First-principles data

Pb4SSe2Te (P4/mmm), -0.5% biaxial strain in the (001) plane; AM05 (remark: doubtful: the gap is so narrow that the bands may be crossed or inverted); theoretical band gap: 0.03 eV
AlGe2Sb (No. 122); DFT (LDA); energy of formation: 0.05 eV/atom
AlSnKF6 (No. 1); DFT-r2SCAN; volume: 14.3 Å³/atom
ZnRu3SiGe (No. 139); rev-vdW-DF2 (remark: doubtful: it includes the strain energy of another functional's geometry); energy of formation: -0.20 eV/atom
RbCdYBr5Cl (P1); DFT-r2SCAN (remark: without LO-TO splitting); top optical phonon: 248 cm-1
Y4Ga2Al (R-3m); DFT-r2SCAN (remark: doubtful); resistivity from phonons at 300 K (in the basal plane): 226.6 μΩ cm; resistivity from phonons at 300 K (along c): 203.3 μΩ cm; electron-phonon coupling constant λ: 1.177; electrons' mean free path at 300 K: 1.418 nm
VTa3C4 (No. 221); DFT-PBEsol; longitudinal speed of sound in a polycrystal: 7.040 km/s; transverse speed of sound in a polycrystal: 4.160 km/s; elastic Debye temperature: 626.4 K
2H β-CuCNS, +1% biaxial strain in the (10-10) plane; optPBE-vdW; volume: 17.9 Å³/atom; vs lab value: unstrained CuCNS (Pbca): volume = 16.53 Å³/atom (diffraction)
Ni2ZnCa2 (No. 71); DFT-r2SCAN (remark: without LO-TO splitting); top optical phonon: 216 cm-1
Ti2ZrSiO8 (No. 65); DFT-PBEsol; shear modulus (Hill average): 118.4 GPa; Young's modulus (Hill average): 303.1 GPa; Poisson's ratio (Hill average): 0.280; longitudinal speed of sound in a polycrystal: 9.152 km/s; transverse speed of sound in a polycrystal: 5.058 km/s
BaZrN2 (P4/nmm); mTASK; theoretical smallest direct gap: 1.994 eV; vs lab value: smallest direct gap = 1.99 eV (298 K, diffuse reflectance)
BaGeF (No. 166); DFT-PBEsol; density of states within about 0.2 eV of the Fermi level: 0.104 states/eV per atom; shear modulus (Hill average): 29.24 GPa; Young's modulus (Hill average): 74.25 GPa; elastic constant C11: 93.15 GPa; elastic constant C12: 38.53 GPa; elastic constant C13: 32.28 GPa
VMo2C2 (No. 166); MS1; volume: 11.0 Å³/atom
Hg2CdSSe2 (No. 36); DFT (LDA); theoretical band gap: 0.00 eV
Zn3HfTi2 (No. 123); DFT-PBEsol (remark: without LO-TO splitting); top optical phonon: 247 cm-1
NbCo2Si2 (No. 69); r2SCAN-L; volume: 12.7 Å³/atom
Pt3Ir6ZrHf2 (No. 12); rev-vdW-DF2; theoretical band gap: 0.00 eV
K3ClI2 (No. 164); PBEsol+D3; theoretical smallest direct gap: 3.994 eV
Ti2ScN (No. 65); DFT-r2SCAN; volume: 15.1 Å³/atom
Ca2SrSb2 (No. 164); DFT-HSE06; energy of formation: -1.17 eV/atom
NbP2 (No. 12); MS0; volume: 16.0 Å³/atom
gamma′-Co3Ta, +2.4% biaxial strain in the (111) plane; DFT-HSE06; density of states within about 0.2 eV of the Fermi level: 0.360 states/eV per atom; mean Fermi velocity: 4.279 10⁵ m/s; energy relative to the unstrained cell: 23.71 meV/atom; mean in-plane stress, positive in tension: 12.97 GPa
CaSr2O3 (No. 164); PBEsol+D3; hole mass (harmonic mean over directions): 0.837 m_e
AgPdEr2 (No. 123); DFT-r2SCAN; density of states within about 0.2 eV of the Fermi level: 2.105 states/eV per atom; spin polarisation near the Fermi level: -69.99 %; largest spin moment on one atom: 2.832 μB